Computed values

Formula	Symmetry	System	Functional	Remark	Result	measured
ordered Sn$_{0.2}$Si$_{0.8}$C	Imm2	-1% (001) biaxial strain	DFT (PBEsol)	-	directionally averaged hole effective mass (harmonic mean) 0.576 m₀; energy relative to the unstrained structure 2.791 meV/atom; average in-plane stress (σ$_{xx}$ + σ$_{yy}$)/2 (tensile > 0) -3.942 GPa	-
SrScCuS3	Cmcm	on the lattice of SrLuCuS3	DFT (PBE)	-	average electron effective mass 0.80 m₀	-
TiGeC$_2$	P6$_3$mc	-	PET-OMat-S (machine-learned potential)	-	elastic stiffness c44 43.31 GPa; Hill-averaged Poisson ratio 0.308; polycrystalline longitudinal sound velocity 7.306 km s⁻¹; transverse wave speed c$_T$ in a polycrystalline solid 3.848 km s⁻¹; elastic-constant Debye temperature T$_D$ 546.5 K	-
PtSe$_2$	Pa-3	-	DFT (PBE)	-	density of states N(E) averaged over approximately E$_F$ ± 0.4 eV 0.600 states/eV per atom	-
In$_3$Ga$_2$AlP$_6$	Cm	-	HSEsol	-	calculated E$_g$ 1.78 eV	-
Ga$_2$AlPAs$_2$	I-4m2	-	DFT (PBEsol)	-	mean atomic volume 21.9 Å³ per atom	-
wurtzite MgTe	P63mc	-	DFT (PBE)	-	mean atomic volume 34.5 Å³ per atom	volume 32.42 Å³/atom (diffraction)
MgZn$_5$O$_6$	P3m1	+1.6% (10-10) biaxial strain	DFT (PBE)	-	energy relative to the unstrained structure 3.396 meV/atom; average in-plane stress (σ$_{xx}$ + σ$_{yy}$)/2 (tensile > 0) 2.881 GPa	-
ordered W$_{0.75}$Mo$_{0.25}$S$_{0.5}$Se$_{1.5}$	P3m1	-	PET-OMat-S+D3(BJ) (machine-learned potential)	-	mean atomic volume 19.3 Å³ per atom	-
Ge7Si3	R3m	at 0.5 GPa	DFT (PBE)	-	calculated E$_g$ 0.41 eV	-
ordered Hf$_{0.75}$Zr$_{0.25}$O$_2$	Amm2	uniaxial strain ∥ [001]: +1%	HSE06@PBE	-	calculated E$_g$^dir 6.520 eV	-
NaAgCl$_2$	P3m1	-	DFT (PBEsol)	-	mean atomic volume 21.0 Å³ per atom	-
ordered AlP$_{0.25}$As$_{0.75}$	Pmm2	+1% (001) biaxial strain	DFT (PBEsol)	-	mean atomic volume 22.5 Å³ per atom	-
TaMoN$_2$Br$_2$	P-6m2	-	PBE+D3(BJ)	-	density 8.323 g cm⁻³; mean NN distance 2.372 Å; cell parameter a 3.130 Å; c lattice constant 10.93 Å; ⟨d⟩ from the Br site to its 3 NNs 2.619 Å	-
double perovskite Ba$_2$ZnMoO$_6$	-	-	DFT (PBEsol)	-	average electron effective mass 1.41 m₀	-
NaLaHf$_2$O$_6$	I-42m	uniaxial [001] strain of +2%, laterally clamped	DFT (PBEsol)	doubtful	energy relative to the unstrained structure 5.337 meV/atom	-